Simulation summary

Task: estimate the DFT-r2SCAN result for BaO6Br2 in C2/c.
Answer: unit cell dimension a 12.35 angstrom, lattice parameter b 7.997 angstrom and cell length c 8.580 angstrom
In experiments on BaO6Br2 (C2/c), a = 13.315, b = 7.902, c = 8.58 Å (single crystal, single-crystal X-ray diffraction, on the paper's own axes).

Task: estimate the DFT-HSE06 result for Y4SiPTeSe in P2/m.
Answer: B_0 74 GPa

Q: What does DFT-PBEsol give for MgCd5Hg2Se8 in Cm?
A: The mixing enthalpy with respect to R3m Cd3HgSe4 and R3m Mg3HgSe4 is 0.846 meV per atom.

Q: What does DFT-PBEsol give for LaSc2Rh9 in C2/m?
A: The unit cell dimension a is 8.934 angstrom, the lattice parameter b is 5.160 angstrom and the cell length c is 9.022 angstrom.

Q: What does PBEsol+D3(BJ) give for BaSiTe3(100) in P-1 (11.3 Å thick film)?
A: The IP is 4.71 eV.

Task: estimate the MS-B86bl result for an Al-for-Sn substitution in TaSn2S4Se2 in P-3m1 (1-in-8 replacement) (remark: doubtful: it includes the strain energy of another functional's geometry).
Answer: substitution energy -1.13 eV

Task: estimate the DFT-r2SCAN result for a Bi-for-Ru substitution in ruthenium monoboride in P-6m2 (1-in-18 replacement).
Answer: unit cell dimension a 2.924 angstrom, cell length c 2.818 angstrom, average nearest-neighbor distance at the 6-coordinate dopant site 2.471 angstrom and volume change per atom 3.811 %

Q: What does r²SCAN+D3(BJ)+SOC give for neutral Hf on the Ge site in HfRh6Ge3P in P-6m2 (33-atom supercell, elemental reference states) (remark: doubtful: it includes the strain energy of another functional's geometry)?
A: The ΔE_f is 0.47 eV.

Task: estimate the PET-OMat-S+D3(BJ) (machine-learned potential) result for Bi2In2Ga2Se9 in C2/m.
Answer: ΔH_f -0.43 eV/atom

Task: estimate the DFT-r2SCAN result for V5S4 in I4/m.
Answer: DOS within ~0.4 eV of E_F 0.562 states/eV per atom

Q: What does r²SCAN+D3(BJ) give for B substituting for C in K2MgC2O6 in R-3m (1 in 8)?
A: The computed widest gap in the density of states around E_F is 4.751 eV and the computed energy of the lowest unoccupied state relative to the highest occupied state is 0.160 eV.

Task: estimate the DFT-HSE06 result for Fe substituting for Ir in IrGaAl4 in Fddd (1 in 4).
Answer: DOS within ~0.4 eV of E_F 0.317 states/eV per atom

Task: estimate the r²SCAN+rVV10 result for Be6NiZn in R-3m.
Answer: ΔH_f -0.08 eV/atom

Task: estimate the HISS result for La3RhNi2Sn3(10-10) in P-62m (6.4 Å thick film).
Answer: computed band gap 0.00 eV

Q: What does DFT-HSE06 give for BaSr3Si8 in P-3m1?
A: The DOS within ~0.4 eV of E_F is 0.148 states/eV per atom.

Task: estimate the vdW-DF3-opt2 result for a neutral C interstitial defect in Zr3B4 in Immm (simulation box of 35 atoms).
Answer: DOS within ~0.4 eV of E_F 0.346 states/eV per atom